Crystal; Symmetry; System; Functional; Calculated band-gap energy [eV]; measured
marcasite-type osmium diantimonide; -; -; BLYP; 0.28; band gap = 0.21 eV (powder, 298 K, diffuse reflectance)
thorium oxyselenide (ThOSe); P4/nmm, No. 129; -; B3LYP; 2.25; band gap = 1.65 eV (single crystal, single-crystal optical absorption)
Sr2Si5N8; Pmn2_1, No. 31; on the r2SCAN structure; PBEsol-1/2; 5.19; optical gap = 4.4 eV (approximate, reflection spectrum)
Ba4B11O20F; Cmc2_1, No. 36; on the r2SCAN structure; an optimally tuned hybrid with spin-orbit coupling; 8.54; -
TlAgSe2; P-31m, No. 162; -; HSE06, corrected for spin-orbit coupling; 0.00; TlAgSe2 (phase not stated): band gap = 0.72 eV
BST50 (BaSrTi2O6); Fm-3m, No. 225; on the r2SCAN structure; an optimally tuned hybrid with spin-orbit coupling; 3.45; Ba0.5Sr0.5TiO3 (alloy, Pm-3m): optical gap = 3.05 eV (film, spin-coated at 5500 rpm on Si(100), annealed 850 C, reflectance Tauc plot)
cotunnite-type strontium hydride; Pnma, No. 62; -; DFT (PBE); 3.13; -
calcium tetraborate (CaB4O7); P2_1/c, No. 14; -; DFT (PBE); 5.64; -
vanadyl molybdate (VMoO5); P4/n, No. 85; on the r2SCAN+U+rVV10 structure; B3LYP; 3.30; optical gap = 0.9 eV (direct allowed plot, lower of two edges, photoacoustic spectroscopy)
orthorhombic copper cadmium germanium sulfide; -; on the r2SCAN structure; LC-ωPBE; 6.49; band gap = 2.05 eV (orthorhombic)
Ni3(BO3)2; Pnnm; -; r2SCANh; 4.24; -
Be3Mn4Si3O12S; P-43n, No. 218; -; r2SCAN meta-GGA; 3.42; -